Compound & Space group & System & observed & Method & Result \\
\hline
silicon diselenide & P21/c & -3% [010] uniaxial strain, lateral dimensions fixed & - & PBE0-1/3 & theoretical smallest direct gap 4.409 eV \\
Sn5S2Se2Te & R3m & - & - & r2SCAN & volume 27.6 Å³/atom \\
Cu2GeSSe2 & Cmc21 & - & - & vdW-DF & theoretical band gap 0.19 eV \\
lithium nitride & Pm-3m & - & Li3N (P6/mmm): density 1.27 g/cm³ & HSE06 & lattice constant a 3.849 Å; density 1.014 g/cm³; mean distance to the nearest neighbour 1.925 Å; shortest distance from Li to another atom 1.925 Å \\
TiCo2NiAl2 & Amm2 & - & - & r2SCAN & theoretical band gap 0.00 eV \\
alpha-oxygen (O) & - & initial space group C2/m & - & HSE06+D3 & theoretical band gap 4.30 eV \\
La4AsPTe2 & Pmm2 & -3% (001) biaxial strain, out-of-plane dimension fixed & - & optB88-vdW & density of states within about 0.2 eV of the Fermi level 0.294 states/eV per atom \\
Ba2BiTaO6 & Pmm2 & -2% uniaxial strain along [010] & - & PBEsol & volume 17.3 Å³/atom \\
Ta3HfSi2Ge2 & Pm & - & - & r2SCAN & volume 16.3 Å³/atom \\
AlTiN2 & R-3m & - & - & PBEsol & volume 8.8 Å³/atom \\
CuBSSe & Cc & at 12 GPa & - & PBEsol & hole mass (harmonic mean over directions) 0.325 m_e \\
A15 Nb3Si & - & (111)-plane biaxial strain: -2.4% & unstrained Nb3Si (Pm-3m): volume 18.79 Å³/atom (diffraction) & PBEsol & volume 15.7 Å³/atom \\